DFT results

Formula	Symmetry	System	measured	Functional	Result
tetragonal CaAuAl	P4/nmm	Sn incorporated on the Al sublattice (Sn(Al)), 1-in-8 replacement	-	PBEsol	mean density of states in a window of roughly ±0.4 eV centred on EF 0.444 states/eV per atom
trigonal lanthanum lutetium oxide (LaLuO₃)	P3m1	(112̄0) surface plane, thickness t = 7.5 Å	LaLuO3 (Pnma): optical gap = 5.6 eV (at an unstated temperature, on a single crystal)	PBEsol	theoretical minimum direct band gap 3.056 eV